crystal & space group & system & theory & atomic volume [Å3/atom] & experiment \\
\hline
osarsite (OsAsS) & P21/c & - & r²SCAN & 16 & - \\
monoclinic copper magnesium indium selenide CuMg₂InSe₄ & Cm & - & r²SCAN+rVV10 & 25 & - \\
Al2Te2Se & Imm2 & - & r²SCAN+rVV10 & 30 & - \\
Cd2Ga2O5 & R3m & - & r²SCAN & 13 & - \\
thallium indium disulfide-III & - & - & HSE06+D3 & 23 & volume = 23.63 Å³/atom (diffraction) \\
Pb7Sn8MoTe16 & Fmm2 & - & r²SCAN+rVV10 & 32 & - \\
rhombohedral praseodymium silver telluride PrAg₃Te₃ & R-3 & - & r²SCAN & 29 & - \\
CsB3O5 & P212121 & - & r²SCAN & 14 & volume = 13.35 Å³/atom (diffraction) \\
orthorhombic yttrium platinum silver phosphide Y₁₅Pt₁₆AgP₁₆ & Fmm2 & - & r²SCAN & 19 & - \\
yttrium gallium garnet (Y₃Ga₅O₁₂) & - & - & HSE & 12 & volume = 11.55 Å³/atom (diffraction) \\
monoclinic platinum silicide Pt₃Si₄ & C2/m & - & r²SCAN & 16 & - \\
Na2Zn2S3 & P21/c & - & HSE & 22 & - \\
cubic vanadium manganese germanide V₆MnGe & Pm-3 & - & r²SCAN & 13 & - \\
rhombohedral manganese beryllium silicide MnBe₂Si & R3m & - & GGA-PBEsol & 10 & - \\
orthorhombic Y₅Ge₂Sb₂ & Cmce & without spin polarization & r²SCAN & 27 & - \\
rhombohedral hafnium monochloride & R-3m & - & r²SCAN+D4 & 22 & - \\
HoSb & Fm-3m & - & r²SCAN & 29 & volume = 28.79 Å³/atom (diffraction) \\
tetragonal Mn₄Co₃ intermetallic & I4/mmm & - & r²SCAN & 12 & - \\
orthorhombic gold antimonide AuSb & Pmma & - & r²SCAN+rVV10 & 22 & - \\
trigonal CaTiTeO₆ & P312 & - & r²SCANh & 13 & - \\
Y7Cu2Te2 & Imm2 & - & r²SCAN+rVV10 & 27 & - \\
monoclinic Bi₁₁Sc₁₂O₄₄(PO₄) & C2 & - & HSEsol & 12 & - \\
monoclinic Re₂RhPt₈ intermetallic & C2/m & - & r²SCAN & 15 & - \\
tetragonal lithium zinc fluoride Li₂ZnF₄ & P4₁22 & - & r²SCAN & 10 & - \\
Tc2N & P63/mmc & - & r²SCAN & 11 & - \\
NaZn2GaSe4 & I-42m & - & r²SCAN+rVV10 & 24 & - \\
trigonal Bi₇ZnGe₈Te₂₀ & P3m1 & - & r²SCAN+D4 & 31 & - \\
cubic yttrium bismuth oxide YBi₃O₆ & Pa-3 & - & r²SCAN & 17 & - \\
tetragonal copper bismuth arsenide CuBi₂As & P4/mmm & - & r²SCAN & 24 & - \\
cubic zirconium niobium carbide ZrNb₃C₄ & Pm-3m & - & r²SCAN & 12 & - \\
tetragonal zinc gallium aluminum oxide ZnGaAlO₄ & P4₁22 & - & r²SCAN & 10 & - \\
orthorhombic samarium gallium germanide Sm₂Ga₃Ge & Pmm2 & - & r²SCAN+rVV10 & 21 & - \\